DFT results

With r2SCAN+D3(BJ), we obtain for Cd2HgMgTe4 (Amm2, No. 38) a hole mass (harmonic mean over directions) of 0.216 m_e.
Calculations on RbGaC2O6 (R-3) with hybrid DFT (HSE06) yield a computed smallest direct gap of 6.470 eV, a shear modulus (Hill average) of 30.74 GPa, a Young's modulus (Hill average) of 78.87 GPa, an elastic constant C11 of 156.1 GPa, an elastic constant C12 of 39.17 GPa and an elastic constant C13 of 34.95 GPa.
Calculations on Mo2NSn (P6_3/mmc, No. 194) with DFT-PBEsol (remark: doubtful) yield a resistivity from phonons at 300 K (in the basal plane) of 100.2 μΩ cm, a resistivity from phonons at 300 K (along c) of 100.1 μΩ cm, an electron-phonon coupling constant λ of 1.733 and an electrons' mean free path at 300 K of 1.277 nm.
Calculations on Pt5Au4 (I4/mmm) with BEEF-vdW yield a volume of 17.0 Å³ per atom.
Calculations on CaIn2O6Sn (R3, No. 146) (at 6 gigapascals) with DFT (r2SCAN) (remark: without LO-TO splitting) yield a highest zone-center phonon frequency of 649 cm⁻¹.
Calculations on lutetium niobate (LuNbO4) (P2_1/c, No. 14) with DFT-PBEsol (remark: without LO-TO splitting) yield a highest zone-center phonon frequency of 807 cm⁻¹.
As measured, unstrained AuTi (Pm-3m) has a volume of 17.23 Å³/atom (diffraction). With HISS, we obtain for B11 AuTi (uniaxial [001] strain of +0.8%) a volume of 16.6 Å³ per atom.
Calculations on Co2Ir3Ti3 (P-62m, No. 189) (uniaxial [0001] strain of -3.6%) with DFT (r2SCAN) yield a lattice constant a of 6.653 Å, a lattice constant c of 2.803 Å, a density of 12.96 g/cm³, a mean distance to the nearest neighbour of 2.510 Å, a shortest distance from Ir to its first shell of neighbours of 2.601 Å and a longest distance from Ir to its first shell of neighbours of 2.803 Å.